DFT results

We ran B3PW91 on In<sub>2</sub>PAs (space group P-4m2) (-1% biaxial strain in the (100) plane) and found that its calculated lowest direct bandgap is 1.280 eV. We ran DFT (PBEsol) on BiYTeSe (space group R3m) and found that its cell parameter a is 4.568 Å, its c lattice constant is 19.44 Å, its theoretical density is 7.154 g/cm³ and its average distance from each atom to its closest neighbor is 2.966 Å. We ran HSE06 hybrid DFT on AuCuO (gold copper oxide) (space group Cmme) (remark: doubtful: the step to a band edge, which was taken from another method's bands, may not hold here) and found that its calculated energy gap is 1.38 eV. When Ga5PAs4 (space group I-4) is calculated with MACE-MPA-0 (machine-learned potential), the K<sub>0</sub> is 70 GPa. When W<sub>3</sub>Nb<sub>2</sub>C<sub>2</sub>N<sub>3</sub> (space group P-6m2) (-2% biaxial strain in the (0001) plane) is calculated with r2SCAN meta-GGA (remark: doubtful), the ΔE vs. the undeformed cell is 22.25 meV per atom. When BaSrV<sub>2</sub>S<sub>6</sub> (barium strontium vanadium sulfide) (space group P-6m2) is calculated with SevenNet-l3i5 (machine-learned potential), the cell volume per atom is 21.8 Å³ per atom. We ran r2SCAN meta-GGA on TaSrNO<sub>2</sub> (space group Pmm2) (remark: doubtful: it includes the strain energy of another functional's geometry) and found that its energy relative to the I4/mcm phase is 17.20 meV per atom. We ran DFT (PBEsol) on La<sub>3</sub>TiAl<sub>2</sub>O<sub>9</sub> (lanthanum titanium aluminum oxide) (space group P4/mmm) and found that its cell parameter a is 3.822 Å, its c lattice constant is 11.47 Å, its theoretical density is 6.567 g/cm³ and its average distance from each atom to its closest neighbor is 2.048 Å. We ran WC on CoAl<sub>3</sub> intermetallic (space group P4/mmm) and found that its density of states within about 0.2 eV of the Fermi energy is 0.379 states/eV per atom and its average v<sub>F</sub> is 4.929 10⁵ m/s. When NbW<sub>3</sub>Mo<sub>2</sub> intermetallic (space group Amm2) (+0.75% uniaxial strain along [010]) is calculated with PET-MAD-S 1.6 (machine-learned potential), the cell volume per atom is 16.2 Å³ per atom. We ran DFT (PBEsol) on BaCrSb<sub>2</sub> (barium chromium antimonide) (space group I4/mmm) (+1.6% uniaxial strain along [001]) and found that its magnetic moment is 0.00 μ_B/atom. We ran PET-OMAD-S (machine-learned potential) on PtAu (space group R-3m) (+0.8% biaxial strain in the (0001) plane) and found that its cell volume per atom is 16.0 Å³ per atom. We ran GFN1-xTB (tight binding) on Si5C4Sn (space group R3m) (at 3 GPa) and found that its density of states within about 0.2 eV of the Fermi energy is 0.135 states/eV per atom. We ran r2SCAN meta-GGA on Ti2Ni2GeSi (space group P21/m) (+1% biaxial strain in the (010) plane) and found that its ΔE vs. the undeformed cell is 2.266 meV per atom and its average of the two in-plane principal stresses (tension taken as positive) is 2.759 GPa. We ran SevenNet-0 (machine-learned potential) on α-titanium (space group P6<sub>3</sub>/mmc) (-0.8% biaxial strain in the (0001) plane) and found that its ΔE vs. the undeformed cell is 0.469 meV per atom and its average of the two in-plane principal stresses (tension taken as positive) is -0.540 GPa. When cuprite-structure silver oxide (at 2 GPa) is calculated with PBE+D3(BJ), the cell volume per atom is 17.4 Å³ per atom. In the lab, Ag2O (Pn-3m) at ambient pressure shows a volume of 17.50 Å³/atom (diffraction). When MoSnO<sub>4</sub>F<sub>2</sub> (space group Pmmm) (at 6 GPa) is calculated with DFT (PBE), the density of states within about 0.2 eV of the Fermi energy is 0.234 states/eV per atom. We ran AM05 on vanadium sesquioxide (space group Ia-3) and found that its largest on-site spin moment is 1.972 μ_B. Experimentally, V2O3 (Ia-3) has an ordered moment of 0.71 μB (cubic bixbyite, for V, 4 K, neutron powder diffraction). We ran PET-OMat-S (machine-learned potential) on InGaAlSb3 (space group P3m1) and found that its K<sub>0</sub> is 42 GPa. When NaLiTa2O6 (space group Cmmm) is calculated with MACE-MPA-0 (machine-learned potential), the Voigt–Reuss–Hill shear modulus is 104.0 GPa, the polycrystalline Young's modulus (Hill) is 251.4 GPa, the VRH Poisson's ratio is 0.209, the polycrystalline P-wave velocity is 6.463 km/s, the v<sub>t</sub> (polycrystal) is 3.919 km/s and the Debye temperature derived from elastic moduli is 563.7 K. We ran PET-MAD-S 1.6 (machine-learned potential) on ZrHfAs<sub>2</sub>P<sub>2</sub> (space group Pm) (-2.4% uniaxial strain along [100]) and found that its ΔE vs. the undeformed cell is 5.643 meV per atom and its axial stress under uniaxial loading (tensile positive) is -4.263 GPa. When LiCd<sub>2</sub>Al<sub>2</sub> intermetallic (space group P4/nmm) is calculated with DFT (PBEsol), the cell volume per atom is 20.9 Å³ per atom. When samarium monotelluride (space group P6<sub>3</sub>/mmc) (started as NiAs type) is calculated with PET-OMat-S (machine-learned potential), the Voigt–Reuss–Hill shear modulus is 23.08 GPa, the polycrystalline Young's modulus (Hill) is 61.13 GPa, the energy difference ΔE vs. the rock salt (B1) structure is 2.60 meV per atom, the VRH Poisson's ratio is 0.325, the polycrystalline P-wave velocity is 3.489 km/s and the v<sub>t</sub> (polycrystal) is 1.778 km/s. When Zn<sub>3</sub>STe<sub>2</sub> (space group P3m1) is calculated with DFT (PBEsol) (remark: without LO-TO splitting), the highest phonon wavenumber at q = 0 (without LO–TO splitting) is 300 cm^-1.